Ti3Nb in Cmcm by DFT-r2SCAN → electron-phonon resistivity at 300 K 107 μΩ-cm
Ge5SiN8 in F-43m, +1.5% biaxial strain in the (111) plane by DFT-HSE06 → calculated minimum direct energy gap 3.049 eV
CuAu2InSb2 in P-4m2, tetragonal by DFT-r2SCAN → (ρλ)_c 20.06 10⁻¹⁶ Ω m²
MgPb2S3 in Immm by BLYP (remark: doubtful) → direction-averaged hole mass m_h (harmonic mean) 0.310 m_0
WMnMoAl in F-43m, cubic, at the lattice parameters of WMnFeAl by DFT-HSE06 (remark: without LO-TO splitting) → highest Γ-point phonon frequency 425 cm⁻¹
Ta6NiPt in Pm-3, cubic by PBEsol+DMFT → calculated band gap E_g 0.0 eV
ordered ZnGa0.5Al0.5 in C2/m, monoclinic by r²SCAN+SOC → electronic DOS in a window of about ±0.2 eV centered on the Fermi energy 0.286 states/eV per atom, Fermi velocity averaged over the Fermi surface 14.28 10⁵ m/s
PbZn3Se2Te2 in Amm2, orthorhombic, at the lattice parameters of PbCd3Se2Te2 by evGW0@r²SCAN → calculated minimum direct energy gap 1.734 eV
Mg2Pb2SnS5 in R3m, at 2 GPa by r²SCANh → calculated band gap E_g 0.8 eV
Na2GeMoN4 in I-4, +1.6% uniaxial strain along [001] by r²SCAN+D3(BJ)-ATM → lowest Γ-point phonon frequency excluding acoustic modes (imaginary reported as negative) 136.8 cm⁻¹, ⟨ε_∞⟩ 5.208, long-wavelength refractive index n_∞ averaged over polarisation directions 2.282, n_e − n_o 0.046
MgCdSnS3 in P3m1, trigonal by r²SCAN-L → direction-averaged hole mass m_h (harmonic mean) 0.593 m_0
Y3Sb2Te in P-3m1, trigonal by DFT (LDA) → volume 28 Å^3/atom
Mg2Zn2S3Se in Cmm2 by DFT-HSE06 → mass density 3.325 g cm⁻³, nearest-neighbor distance averaged over all atoms 2.403 Å, length of lattice vector a 7.916 Å, unit-cell parameter b 7.944 Å, lattice parameter c 5.630 Å, mean interatomic distance between magnesium and its 4 nearest neighbouring atoms 2.469 Å
CaMgPd2Al2 in P-3m1 by DFT-HSE06 → electronic DOS in a window of about ±0.2 eV centered on the Fermi energy 0.338 states/eV per atom
Pt2MgGa in P4/mmm, tetragonal by DFT-PBEsol → volume 15 Å^3/atom
K2NaH2F in Cm, +1.2% biaxial strain in the (001) plane by DD-RSH-CAM → calculated minimum direct energy gap 6.727 eV
pyrite-type silicon(IV) oxide by DFT-HSE06 → calculated minimum direct energy gap 6.643 eV; vs experimental value: SiO2 (P42/mnm): optical gap = 8.75 eV (single crystal, 290 K, optical absorption threshold)
Ta10CoCu in C2/m, monoclinic by PBEsol+SOC → electronic DOS in a window of about ±0.4 eV centered on the Fermi energy 0.820 states/eV per atom, maximum site-projected spin moment 0.725 μ_B, maximum absolute local orbital moment 0.089 μ_B
Ga7P3N2Sb2 in R3m, rhombohedral by PET-OMat-S (machine-learned potential) → volume 20 Å^3/atom
post-perovskite magnesium metagermanate, (100) biaxial strain, ε_∥ = +1%, ε_⊥ = 0 by DFT-PBEsol → lowest Γ-point phonon frequency excluding acoustic modes (imaginary reported as negative) 111.6 cm⁻¹, ⟨ε_∞⟩ 4.054, long-wavelength refractive index n_∞ averaged over polarisation directions 2.013; vs experimental value: unstrained MgGeO3 (phase not stated): refractive index = 1.755 (at 589 nm, middle principal value)
SrLi2Al3 in P6/mmm, hexagonal by DFT-HSE06 → bulk modulus B_0 43 GPa
Al3NPAs in Imm2, orthorhombic by DFT-PBEsol → bulk modulus B_0 102 GPa
IrCu3 in I4/mmm by DFT-PBEsol → C13 195.1 GPa, C33 257.1 GPa, C44 104.0 GPa, intraband plasma frequency ω_p (isotropic average) 3.458 eV, intraband plasma frequency ω_p (E ∥ ab) 3.830 eV, unscreened plasma frequency along c 2.554 eV
Mg2RhAl3 in P6_3/mmc, hexagonal by DFT-r2SCAN → volume 17 Å^3/atom
In7NAs6 in R3, rhombohedral by PET-OMat-S (machine-learned potential) → bulk modulus B_0 53 GPa
Li4IClBr2 in I-4, tetragonal by HSE06+BSE → ground-state direct-exciton binding energy 0.653 eV, lowest optically allowed excitonic transition energy 5.017 eV, n_BSE(589 nm) 1.862
Ta3Nb3As3Sb2P in C2, -2.25% biaxial strain in the (001) plane, other dimensions held by DFT-r2SCAN → lowest Γ-point phonon frequency excluding acoustic modes (imaginary reported as negative) 86.93 cm⁻¹
IrPt2 in C2/m by DFT-PBEsol → length of lattice vector a 4.757 Å, unit-cell parameter b 8.240 Å, lattice parameter c 2.761 Å, mass density 21.93 g cm⁻³, nearest-neighbor distance averaged over all atoms 2.725 Å, mean interatomic distance between iridium and its 12 nearest neighbouring atoms 2.747 Å
Ta2WC2Si in I4mm by DFT-PBEsol → formation energy -0.2 eV/atom
Sr2La2O2S3 in C2/m, monoclinic by DFT-HSE06 → calculated band gap E_g 3.2 eV
L12 MnNi3 in Pm-3m, cubic, +2% [110] uniaxial strain by MEAM (force field) (remark: without LO-TO splitting) → highest Γ-point phonon frequency 318 cm⁻¹
Pb3Zn2Se5 in R3m, rhombohedral, at the lattice parameters of Pb3Zn2S5 by DFT-HSE06 → calculated minimum direct energy gap 1.042 eV